Computed values

r2SCAN meta-GGA run on WZrSi [P6̄2m, #189] finished: density = 10.02 g/cm³, mean distance to the nearest neighbour = 2.634 Å, lattice constant a = 7.045 Å, lattice constant c = 3.507 Å, mean distance from the W site to its 4 nearest neighbours = 2.589 Å
r2SCAN meta-GGA run on ZnYAsO [P4/nmm, #129] finished: density = 5.915 g/cm³, mean distance to the nearest neighbour = 2.392 Å, lattice constant a = 3.938 Å, lattice constant c = 8.878 Å, mean distance from the Y site to its 4 nearest neighbours = 2.246 Å [observed: a = 3.943, c = 8.843 Å (powder)]
DFT (PBEsol) run on Sb₃AlP₃As [Amm2, #38] finished: density = 5.596 g/cm³, mean distance to the nearest neighbour = 2.657 Å, lattice constant a = 3.899 Å, lattice constant b = 11.01 Å, lattice constant c = 7.745 Å, mean distance from Sb to its 4 nearest neighbours = 2.754 Å
r2SCAN meta-GGA run on SnSi2Ge3N8 [Pm] finished: density = 4.860 g/cm³, mean distance to the nearest neighbour = 1.787 Å, lattice constant a = 7.969 Å, lattice constant b = 3.072 Å, lattice constant c = 8.060 Å, β of the conventional cell = 119.1 °